Calculated properties

Within DFT-r2SCAN, PdAsSe [P213] is found to have an As-site Vzz of 15.0 ×10²¹ V/m², a quadrupole asymmetry parameter for arsenic of 0.00, a magnitude of CQ(As) of 113 MHz, a frequency of the uppermost As NQR line of 56.4 MHz, a Se-site Vzz of 13.2 ×10²¹ V/m² and a quadrupole asymmetry parameter for selenium of 0.00.
tetragonal calcium magnesium zinc oxide CaMg₁₄ZnO₁₆ [No. 123] was studied in DFT-r2SCAN, where its average QTAIM atomic volume of Ca equals 9.6 Å3, its average QTAIM atomic volume of Mg equals 4.6 Å3, its average QTAIM atomic volume of Zn equals 8.6 Å3 and its average QTAIM atomic volume of O equals 14.2 Å3.
YIrGa [Pnma] was studied in DFT-r2SCAN, where its avg. Bader charge (Y) equals 1.71 e, its avg. Bader charge (Ir) equals -1.76 e and its avg. Bader charge (Ga) equals 0.05 e.
Within DFT-r2SCAN, orthorhombic BaIrAl intermetallic [No. 62] is found to have a plasma energy of 3.15 eV, a Fermi velocity vF (rms) of 4.62 ×10⁵ m/s, an electrical resistivity times electron MFP of 25.1 ×10⁻¹⁶ Ω m², a plasma frequency along the direction where it is lowest of 2.70 eV, a ħω_p (max) of 3.55 eV and a resistivity–mean free path product along the best axis of 20.3 ×10⁻¹⁶ Ω m².
Within DFT-r2SCAN, Mg5Ga2 [C2/c] is found to have an avg. Bader charge (Mg) of 1.39 e and an avg. Bader charge (Ga) of -3.47 e.
monoclinic tantalum dioxide (TaO₂) [No. 14] was studied in r2SCAN + SOC, where its r2SCAN gap with SOC equals 0.26 eV. Measurements on TaO2 (P42/mnm) find a band gap of 0.3 eV (film, spectroscopic ellipsometry).
orthorhombic SnCuAsS₄ [No. 74] was studied in DFT-r2SCAN, where its G-modulus equals 34.6 GPa, its E equals 90.4 GPa, its Poisson's ratio equals 0.31, its density ρ equals 4.52 g/cm³, its bulk modulus of elasticity equals 78.2 GPa and its universal anisotropic index equals 0.27.
Within r2SCAN+rVV10, WF6 [Pnma] is found to have an E_coh (SOC) of 4.81 eV atom⁻¹.
Within DFT-r2SCAN, hexagonal FeCo₅ intermetallic [No. 189] is found to have a spontaneous magnetization of 2.06 T and a spin polarisation P(EF) of -77 %.
Within DFT-r2SCAN, hexagonal barium ruthenium nitride Ba₃RuN₃ [No. 176] is found to have a B0 of 48 GPa.
orthorhombic calcium gallium germanide Ca₃Ga₄Ge₄ [No. 71] was studied in DFT-r2SCAN, where its plasma energy equals 4.48 eV, its Fermi velocity vF (rms) equals 7.41 ×10⁵ m/s, its electrical resistivity times electron MFP equals 20.7 ×10⁻¹⁶ Ω m², its plasma frequency along the direction where it is lowest equals 3.53 eV, its ħω_p (max) equals 5.07 eV and its resistivity–mean free path product along the best axis equals 14.1 ×10⁻¹⁶ Ω m².
tetragonal MnRhZn₂ intermetallic [No. 139] was studied in DFT-r2SCAN, where its avg. Bader charge (Mn) equals 0.72 e, its avg. Bader charge (Rh) equals -0.89 e and its avg. Bader charge (Zn) equals 0.09 e.